Simulation summary

Within r²SCAN, TaTi$_{5}$C$_{4}$ (P3m1) is found to have an average DOS within approximately ±0.2 eV of the Fermi level of 0.338 states/eV per atom, an electron spin polarization in an energy window around E$_{F}$ of 10.62 % and a max. atomic spin moment m$_{s}$ of 0.292 μB.
Experimentally, unstrained ScCuO2 (R-3m) has a volume of 12.75 Å³/atom (diffraction). Within CHGNet 0.3.0 (machine-learned potential), delafossite ScCuO$_{2}$ (R$\bar{3}$m) (+4.5% biaxial strain in the (0001) plane) is found to have a volume per atom of 13.9 Å^3/atom.
Within r2SCAN+D3(BJ), C$_{6}$H$_{9}$N$_{5}$Pd (P$\bar{1}$) (at 8 GPa) (remark: doubtful) is found to have an average electron effective mass of 3.82 m₀.
CaPb$_{2}$S$_{3}$ (P$\bar{3}$m1) was studied in SevenNet-0 (machine-learned potential) (remark: without LO-TO splitting), where its maximum zone-center phonon frequency (no LO-TO splitting) equals 265 1/cm.
CH$_{4}$N$_{2}$Se (Pmc2$_{1}$) (+3.6% shear strain between [100] and [001]) was studied in LDA, where its average electron effective mass equals 1.63 m₀.
Within HLE17, Ba2MnO3 (P-3m1) (at 8 GPa) is found to have a net magnetization of 0.83 μB per atom.
Ca$_{2}$LuRuO$_{6}$ (P4/mmm) was studied in vdW-DF2 (remark: doubtful), where its electron spin polarization in an energy window around E$_{F}$ equals 47.31 %.
Within LDA, NbCoSe2 (P-4m2) is found to have a volume per atom of 19.6 Å^3/atom.
Within GGA-PBEsol, Y4SiGeS2 (Cmmm) is found to have an average DOS within approximately ±0.2 eV of the Fermi level of 0.203 states/eV per atom.
As measured, unstrained In2Ge2O7 (C2/m) has a band gap of 4.43 eV. In$_{2}$Ge$_{2}$O$_{7}$ (P4$_{3}$2$_{1}$2) (on the lattice of Y2Ge2O7) was studied in HSE06, where its calculated bandgap energy equals 3.02 eV.
Within GGA-PBEsol, Sc3Cu2Hg (P4/mmm) is found to have a ΔE$_{f}$ of -0.36 eV/atom.
Within r²SCAN, TaTi (P4/nmm) (-1.5% biaxial strain in the (100) plane) is found to have a c of 6.371 angstrom, a D$_{calc}$ of 10.87 g cm⁻³, a mean nearest-neighbour (NN) spacing of 2.819 angstrom, a shortest Ta–X distance (X in the first shell) of 2.815 angstrom, a maximum distance from Ta to its first-shell neighbors of 3.370 angstrom and a perpendicular strain ε$_{⊥}$ along the (100) normal of 1.897 %.
TiMnCo4Si2 (P4/nmm) was studied in GGA-PBEsol (remark: without LO-TO splitting), where its maximum zone-center phonon frequency (no LO-TO splitting) equals 389 1/cm.
Cr$_{2}$OSBr$_{2}$ (Pmmn) (at 0.5 GPa) was studied in rVV10, where its net magnetization equals 1.00 μB per atom.
Within optB88-vdW, HfTaSe$_{3}$Te (Pm) is found to have an average DOS within approximately ±0.4 eV of the Fermi level of 0.457 states/eV per atom.
Co2PdSiO4 (Fmm2) was studied in r2SCANh, where its max. atomic spin moment m$_{s}$ equals 2.611 μB.